| Formula | Symmetry | Case | experiment | Theory | Remark | Result |
|---|---|---|---|---|---|---|
| SrCl2 | Pnnm, no. 58 | - | SrCl2 (Fm-3m): formation enthalpy -828 kJ/mol (standard enthalpy, from Born-Haber cycle data) | MS2 | - | energy of formation -2.60 eV per atom |
| GaSBr | - | 2D form | - | vdW-DF-cx | - | hole mass (harmonic mean over directions) 0.450 m_e |
| VBC | P-6m2, no. 187 | +2.4% equibiaxial strain in (11-20), other strain components zero | - | LDA | - | density of states within about 0.2 eV of the Fermi level 0.645 states/eV per atom; mean Fermi velocity 4.036 10⁵ m/s; energy relative to the unstrained cell 15.04 meV/atom; mean in-plane stress, positive in tension 13.62 GPa |
| Au7Cu3 | C2 | +3% biaxial strain in the (100) plane, other dimensions held | - | PBE+D3(BJ) | doubtful: the k-mesh, or the interpolation on it, may be too coarse | density of states within about 0.2 eV of the Fermi level 0.344 states/eV per atom |
| MgZnO2 | P3m1 | - | - | PBE | without LO-TO splitting | top optical phonon 516 cm⁻¹ |
| Cd5ZnO6 | P-3m1, no. 164 | pressure: 5 GPa | - | r2SCAN | - | volume 12.2 Å³ per atom |
| Li2MgMn3O8 | R-3m, no. 166 | under uniaxial strain of +2.4% in the [0001] direction | - | PBEsol | - | mean transverse strain -0.346 % |
| wurtzite AlSb | P63mc | - | AlSb (F-43m): formation enthalpy -50.4 kJ/mol (298 K) | PBEsol | - | energy of formation -0.10 eV per atom |
| Cr2CN | R-3m, no. 166 | FM | - | AM05 | doubtful: it includes the strain energy of another functional's geometry | energy of formation -0.26 eV per atom |
| Ti2NbN3 | Immm, no. 71 | - | - | LAK | - | density of states within about 0.2 eV of the Fermi level 0.403 states/eV per atom |
| rock-salt MgTe | - | initialized in the P3121 phase | - | PBE+D3(BJ) | doubtful | bulk modulus 55 GPa |
| NbMo2S3Se3 | P3m1, no. 156 | +0.75% equibiaxial strain in (0001) | - | PBE+D3(BJ) | - | volume 18.8 Å³ per atom |
| ZrCl4 | P2/c | +1.5% biaxial strain in the (010) plane | - | LDA (VWN) | - | theoretical band gap 3.44 eV |
| CoTi2Al | R3m, no. 160 | at the lattice parameters of CoCu2Al | - | PBE | - | mean Fermi velocity 2.156 10⁵ m/s; spin polarisation near the Fermi level -6.52 %; largest spin moment on one atom 0.182 μB; Drude plasma energy (mean over directions) 3.353 eV; Drude plasma energy (in the basal plane) 3.786 eV; Drude plasma energy (along c) 2.248 eV |
| In4AlBPAs5 | Cm, no. 8 | - | - | PBEsol | - | energy of formation -0.08 eV per atom |
| L12 LaTl3 | Pm-3m, no. 221 | - | - | PBEsol | - | volume 27.5 Å³ per atom |
| Ti3C2Si MAX phase | - | - | - | r2SCAN | - | density of states within about 0.4 eV of the Fermi level 0.303 states/eV per atom |
| rock-salt BaS | - | under uniaxial strain of -1% in the [110] direction | unstrained BaS (NaCl type, Fm-3m): smallest direct gap 3.94 eV (single crystal, 2 K, direct gap at X point) | GW (G0W0@LDA) | - | theoretical smallest direct gap 3.584 eV |
| PtPdSi2 | Pmn2_1, no. 31 | - | - | PBE | doubtful: it includes the strain energy of another functional's geometry | energy of formation -0.59 eV per atom |
| GeInSbS4 | I-4m2 | - | - | PBEsol | - | energy of formation -0.30 eV per atom |
| GeSi3C3Sn | P3m1, no. 156 | pressure: 12 GPa | - | r2SCAN | - | lattice constant a 3.280 Å; lattice constant c 11.22 Å; density 4.950 g/cm³; mean distance to the nearest neighbour 1.947 Å; shortest distance from C to its first shell of neighbours 1.820 Å; longest distance from C to its first shell of neighbours 2.178 Å |
| Co2Cu | I4/mcm, no. 140 | - | - | PBEsol | - | density of states within about 0.2 eV of the Fermi level 1.148 states/eV per atom; spin polarisation near the Fermi level -70.92 %; largest spin moment on one atom 1.730 μB |
| ClF3 | Cmc2_1, no. 36 | - | - | HSE06@PBE | - | theoretical smallest direct gap 4.786 eV |
| Ba3Ti2SnO9 | Cmmm, no. 65 | - | - | WC | - | hole mass (harmonic mean over directions) 1.194 m_e |
| Ba2AgInO4 | P4/mmm, no. 123 | - | - | r2SCAN | - | theoretical smallest direct gap 1.982 eV |
| L12 TiPd3 | Pm-3m | - | volume 13.94 Å³/atom (diffraction) | r²SCAN+SOC | - | volume 14.8 Å³ per atom |
| B1 LaP | - | -2.4% equibiaxial strain in (001) | - | RPBE | - | lowest optical phonon at the zone centre (negative if imaginary) 119.8 cm⁻¹ |
| NaLiSc2Hf4O12 | Pm | - | - | MS2 | doubtful: it includes the strain energy of another functional's geometry | energy of formation -3.26 eV per atom |
| ScGaAlInO6 | R3, no. 146 | - | - | LDA | - | lattice constant a 5.114 Å; lattice constant c 13.60 Å; density 5.702 g/cm³; mean distance to the nearest neighbour 1.945 Å; shortest distance from O to its first shell of neighbours 1.899 Å; longest distance from O to its first shell of neighbours 2.268 Å |
| CoNi3 | R-3m, no. 166 | ε = -1.5% along [0001], all other strain components zero | unstrained CoNi3 (alloy, Fm-3m): ordered moment 1.9 μB (for Co, neutron diffuse scattering) | PBEsol | - | density of states within about 0.2 eV of the Fermi level 1.206 states/eV per atom; mean Fermi velocity 2.987 10⁵ m/s; spin polarisation near the Fermi level -73.69 %; largest spin moment on one atom 1.720 μB; energy relative to the unstrained cell 3.847 meV/atom; uniaxial stress, positive in tension -7.122 GPa |
| Ti2CN | Pmm2, no. 25 | under uniaxial strain of -0.8% in the [010] direction | - | GFN1-xTB (tight binding) | - | energy relative to the unstrained cell 0.642 meV/atom; uniaxial stress, positive in tension -2.684 GPa |
| HfZr2TiSi4 | Pm, no. 6 | -3% equibiaxial strain in (001) | - | PBE | - | energy relative to the unstrained cell 31.97 meV/atom; mean in-plane stress, positive in tension -10.54 GPa |